DFT results

r2SCAN with spin–orbit coupling gives holes in InSbTe2 (R3m) (remark: The undoped crystal's own electrons and holes change the coefficient by 10 μV/K or more up to 10²⁰ per cm³ at 300 K, up to 10²⁰ at 600 K and up to 10²⁰ at 900 K, and the second set's often at heavier doping and lower temperature too. Those values hang on the overlap, and on giving electrons and holes the same relaxation time. r2SCAN can close a real gap. HSE06 gives these bands no gap) a Seebeck coefficient at 300 K (doping 1e+18 per cm³) of 15 μV/K, a Seebeck coefficient at 300 K (doping 1e+19 per cm³) of 21 μV/K, a Seebeck coefficient at 300 K (doping 1e+20 per cm³) of 57 μV/K and a Seebeck coefficient at 300 K (doping 1e+21 per cm³) of 27 μV/K.
DFT (r2SCAN) gives gamma2-Cr5Al8 a volume of 14.9 Å³/atom. When it is measured, the volume is 14.25 Å³/atom (diffraction).